tetragonal NbO₆PbSrZr in P4mm, 5 GPa
functional: DFT-PBEsol
D(E) averaged from about 0.2 eV below to about 0.2 eV above EF: 0.370 states/eV per atom

hexagonal I₇SeTa₃ in P6₃mc
functional: DFT (LDA)
computed band gap: 0.53 eV

Sn4GeS3Te2 in Cm, +1.5% uniaxial strain along [010]
functional: DFT-PBEsol
cell volume per atom: 25.7 Å3/atom

monoclinic AlGa₂O₆Sc in Cm
functional: LAK
computed band gap: 3.59 eV

monoclinic magnesium tungsten oxide
functional: DFT-PBEsol
minimum first-shell distance around W: 1.804 Å
maximum first-shell W–neighbour separation r_max: 2.122 Å

tetragonal CrN₃NbZr in I4mm
functional: MACE-MPA-0 (machine-learned potential)
cell volume per atom: 10.9 Å3/atom

rhombohedral AlInMgO₄ in R3m
functional: DFT-PBEsol
mh* (harmonic average over directions): 2.563 mₑ

hexagonal indium(III) phosphide (InP) in P6₃mc, 10 GPa
functional: GW (G0W0@PBEsol)
computed minimum direct band gap: 2.095 eV
experiment: InP (P63mc): band gap = 1.42 eV (nanostructure, 300 K, photoluminescence)

orthorhombic O₄RuTa in Cmmm
functional: DFT-PBE
calculated density: 8.318 g/cm3
mean nearest-neighbour (NN) spacing: 2.008 Å
lattice parameter along the a axis: 6.679 Å
cell length b: 6.731 Å
unit-cell edge length c: 3.073 Å
⟨d⟩ from the Ru site to its 6 NNs: 2.050 Å

PdCrO2 in C2/m
functional: revPBE
computed band gap: 0.00 eV
experiment: PdCrO2 (delafossite, paramagnetic, R-3m): band gap = 0 eV (metallic, no gap)

monoclinic Al₂LuO₆Sc in P2₁/c
functional: DFT (LDA)
computed band gap: 3.00 eV

monoclinic CN₂Ti₃ in C2/m, C2/m configuration
functional: DFT-r2SCAN
cell volume per atom: 9.7 Å3/atom

tetragonal MgPb₃S₅Sn in I4mm, under biaxial strain of +3% in the (100) plane
functional: DFT-PBEsol
remark: doubtful: the gap is so narrow that the bands may be inverted
average electron effective mass: 0.25 mₑ

orthorhombic As₂Ga₄NP in Ama2
functional: PET-OMAD-S+D3(BJ) (machine-learned potential)
energy relative to the I4̄ ordering: 3.357 meV/atom

orthorhombic GeLi in Immm
functional: DFT-PBE
cell volume per atom: 20.5 Å3/atom
experiment: GeLi (I41/a): volume = 17.23 Å³/atom (293 K, diffraction)

AlPO4 in I-4, -1% biaxial strain in the (001) plane
functional: DFT-r2SCAN
strain energy Es: 0.329 meV/atom
mean in-plane stress (negative in compression): -0.344 GPa

trigonal ordered Sc₀.₂₅Ga₀.₂₅Al₀.₅N in P3m1
functional: DFT-PBE
computed band gap: 3.00 eV

trigonal Al₂PdSi₂ in P3̄m1
functional: PET-OMat-S (machine-learned potential)
formation energy from the elements: -0.07 eV atom⁻¹

hexagonal AuGaS₂ in P6̄m2
functional: r²SCAN+rVV10
D(E) averaged from about 0.2 eV below to about 0.2 eV above EF: 0.262 states/eV per atom

orthorhombic tin monoselenide (SnSe) in Pnma, constrained to the SnS lattice
functional: rVV10
compression modulus: 51 GPa
experiment: unstrained SnSe (alpha-SnSe, GeS type, orthorhombic Pnma): bulk modulus = 31.1 GPa (synchrotron powder XRD in DAC)

trigonal selenium (Se) in P3₁21
functional: PET-OMat-S+D3(BJ) (machine-learned potential)
cell volume per atom: 25.3 Å3/atom
experiment: volume = 27.10 Å³/atom (diffraction)

tetragonal Lu₂MgO₄ in I4/mmm, constrained to the MgLa₂O₄ lattice
functional: r²SCAN+rVV10
computed minimum direct band gap: 3.269 eV

BiSbSe₃, two-dimensional crystal
functional: HSEsol
computed band gap: 1.06 eV

tetragonal Ba₂O₆RuTa in P4/mmm
functional: SevenNet-l3i5 (machine-learned potential)
compression modulus: 161 GPa